Computed values

## cubic CoBe (Pm-3m, cubic), no spin
DFT (r2SCAN) results
density ρ: 6.65 g/cm^3
atomization energy per atom: 4.43 eV atom⁻¹
density of states at the Fermi level: 1.13 per eV per atom
expt.: CoBe (Pm-3m): density 6.307 g/cm³ (X-ray density)

## orthorhombic K₂NaAlP₂ (Ibam, orthorhombic)
HSEsol results
computed smallest valence-to-conduction band separation at the same k-point: 2.67 eV
density ρ: 2.14 g/cm^3
ΔE vs. competing phases: -59 meV/atom
expt.: K2NaAlP2 (phase not stated): density 2.1 g/cm³ (orthorhombic, X-ray density)

## MgMoN2 (R3m)
DFT (r2SCAN) results
heat of formation: -1.03 eV atom⁻¹

## Li2FeTeO6 (P1)
r2SCAN+U results
atomic volume: 10.3 A^3/atom

## cubic LiNbIrGa (F-43m, cubic)
hybrid DFT (HSE06) results
computed smallest valence-to-conduction band separation at the same k-point: 1.72 eV

## monoclinic gadolinium oxyhydroxide (P2₁/m, monoclinic)
DFT (PBE) results
density ρ: 6.66 g/cm^3
atomization energy per atom: 5.63 eV atom⁻¹

## trigonal Li₂TeF₆ (P31m, trigonal)
DFT (r2SCAN) results
atomic volume: 11.4 A^3/atom

## perovskite cesium calcium chloride
hybrid DFT (HSE06) results
atomic volume: 32.2 A^3/atom

## monoclinic CuCrO(PO₄) (C2/c, monoclinic)
DFT (r2SCAN) results
degree of spin polarisation of a current flowing in the best direction: 0.0 %
largest altermagnetic band splitting: 0.00 eV
average AM spin splitting: 0.000 eV
E(lowest non-altermagnetic order) − E(lowest altermagnetic order): -4.5 meV per magnetic atom

## Cs3Nb4Se12 (Cm)
r2SCAN+rVV10 results
heat of formation: -1.01 eV atom⁻¹

## cubic Sr₂Pd₄H (F-43m, cubic)
DFT (r2SCAN) results
heat of formation: -0.61 eV atom⁻¹

## trigonal Ba₂TaRhSe₆ (P-3m1, trigonal), start: r²SCAN
GW (G0W0@r2SCAN) results
computed bandgap: 1.19 eV

## monoclinic CuAlF₆ (P2₁/c, monoclinic)
DFT (PBE) results
atomic volume: 11.8 A^3/atom

## monoclinic Ba₃Al₄O₉ (C2, monoclinic), temperature: 1200
PET-MAD results
average linear CTE (300–1200 K, MD with a universal MLIP): 9.1 ppm/K
thermal expansion anisotropy (max − min over the cell axes) from 300 K to 1200 K in MD with a universal interatomic potential: 9.6 ppm/K

## trigonal Cs₂NiI₆ (P-3m1, trigonal)
r2SCAN+rVV10 results
computed bandgap: 0.00 eV

## orthorhombic copper(II) bromide (Pbca, orthorhombic)
r2SCAN+rVV10 results
computed smallest valence-to-conduction band separation at the same k-point: 0.58 eV

## tetragonal uranium oxytelluride (P4/nmm, tetragonal)
r2SCAN+rVV10 results
atomic volume: 20.2 A^3/atom
expt.: volume 20.12 Å³/atom (diffraction)

## hexagonal NaLuTe₂ (P6₃/mmc, hexagonal)
r2SCAN+rVV10 results
density ρ: 6.11 g/cm^3
ΔE vs. competing phases: 37 meV/atom
atomization energy per atom: 4.14 eV atom⁻¹

## tetragonal KLaN₂H₂ (I4/mcm, tetragonal)
hybrid DFT (HSE06) results
computed bandgap: 2.92 eV

## hexagonal Na₃Pt (P6₃/mcm, hexagonal)
DFT (PBE) results
density ρ: 3.55 g/cm^3
ΔE vs. competing phases: 113 meV/atom
atomization energy per atom: 2.22 eV atom⁻¹
density of states at the Fermi level: 0.62 per eV per atom

## hexagonal TaMnB (P-62m, hexagonal)
DFT (PBE) results
heat of formation: -0.64 eV atom⁻¹

## NpMn2Ge2 (I4/mmm)
DFT (r2SCAN) results
density ρ: 8.85 g/cm^3
ΔE vs. competing phases: -78 meV/atom
atomization energy per atom: 4.23 eV atom⁻¹
density of states at the Fermi level: 0.30 per eV per atom

## LiCoNi2N (P4/mmm)
DFT (r2SCAN) results
density ρ: 6.36 g/cm^3
ΔE vs. competing phases: 73 meV/atom
atomization energy per atom: 4.19 eV atom⁻¹
density of states at the Fermi level: 0.55 per eV per atom

## cubic Sc₆ZnAlO₂ (Fm-3m, cubic)
DFT (PBE) results
heat of formation: -1.44 eV atom⁻¹

## orthorhombic SrIr₂B₂ (Fddd, orthorhombic)
DFT (PBE) results
heat of formation: -0.62 eV atom⁻¹

## cubic CsPaSe₃ (Pm-3m, cubic)
PBEsol, quasi-harmonic to first order results
mean linear thermal expansivity at 300 K calculated with the PBEsol functional: 4.3 ppm/K
average αL (PBEsol, 300–1000 K): 4.6 ppm/K

## cubic Cs₂CuInCl₆ (Fm-3m, cubic)
HSE06 with spin-orbit coupling results
minimum direct gap minus fundamental gap from HSE06 with spin-orbit coupling: 0.00 eV
SOC-induced band gap narrowing (HSE06): 0.01 eV

## double perovskite Cs₂AgInF₆ (Fm-3m, cubic)
hybrid DFT (HSE06) results
heat of formation: -2.50 eV atom⁻¹

## orthorhombic V₂MoO₈ (Cmm2, orthorhombic)
DFT (r2SCAN) results
ion-clamped dielectric constant (r²SCAN): 5.85

## chalcopyrite copper iron selenide
DFT (r2SCAN) results
max. atomic moment: 3.43 Bohr magnetons
saturation magnetisation μ_0M_s: 0.00 T

## trigonal Dy₂TeS₂ (P-3m1, trigonal)
DFT (r2SCAN) results
heat of formation: -2.16 eV atom⁻¹

## cubic GdScIr₄ (F-43m, cubic)
DFT (r2SCAN) results
atomic volume: 17.4 A^3/atom